Calculated properties

compound & symmetry & functional & calculated energy gap [eV] & lab value \\
\hline
Li$_2$CdGeS$_4$ & Pmn2$_1$, orthorhombic & PBE0 & 4.16 & band gap 3.1 eV (powder, diffuse reflectance) \\